Computed values

Crystal	Space group	System	Method	Formation energy [eV per atom]	lab value
WReGa	P4/nmm	-	vdW-DF-cx	-0.05	-
Ca12PbO13	I4/m	-	HSE06	-2.82	-
Na2Ba4C12H7	P-6m2	-	r²SCAN+rVV10	-0.27	-
HgMnTeO6	P-31c	-	r²SCAN+U	-1.27	-
monoclinic BaSi2O5	-	-	r2SCAN	-3.17	BaSi2O5 (Pnma): formation enthalpy = -609 kcal/mol (298 K)
Sr5Nb2O10	P1	-	r²SCAN+rVV10	-3.20	-
Ti2S3	P6_3/mmc	-	r2SCAN	-1.55	-
Ga2O3	R-3m	-	r²SCAN+rVV10	-1.98	Ga2O3 (C2/m): formation enthalpy = -2.257 eV/atom (298.15 K)
Al3NbO4(PO4)2	P2/c	spin-restricted	r2SCAN	-2.89	-
NiNb3F18	P-3c1	-	r²SCAN+rVV10	-3.09	-
Zn2Al2S5	P2_1	-	r2SCAN	-1.14	-
Ta2Re4Fe6Os	R-3m	-	r2SCAN	0.01	-
Bi2Ge3Te6	R-3m	-	r²SCAN+D4	-0.12	formation enthalpy = -266.9 kJ/mol, or -0.2515 eV/atom (powder, 298 K, EMF of concentration cells)
HgTi15O32	C2/m	no spin	r²SCANh	-3.10	-
ZrVC2	R-3m	-	r2SCAN	-0.66	-
CrNb4V2SiO20	P-4	-	r²SCAN+rVV10	-2.67	-
Na9O3(PO4)	P-4m2	-	PBEsol	-1.46	-
Lu3Mg2GaGe2O12	I41/a	-	r2SCAN	-2.87	-
LiHgZn2AlS5	P1	-	r²SCAN+rVV10	-1.01	-
NaNbO3	Fd-3m	-	r2SCAN	-2.62	NaNbO3 (orthorhombic, Pbcm): formation enthalpy = -1287 kJ/mol (298 K)
Pd8AlGe2	Immm	-	r2SCAN	-0.52	-
Ba2Nb2O5N	P4/mmm	-	PBEsol	-2.69	-
TaMnGa4Al2	P4/nmm	-	r2SCAN	-0.09	-
CaGaSnN3	Cc	-	HSE06	-0.45	-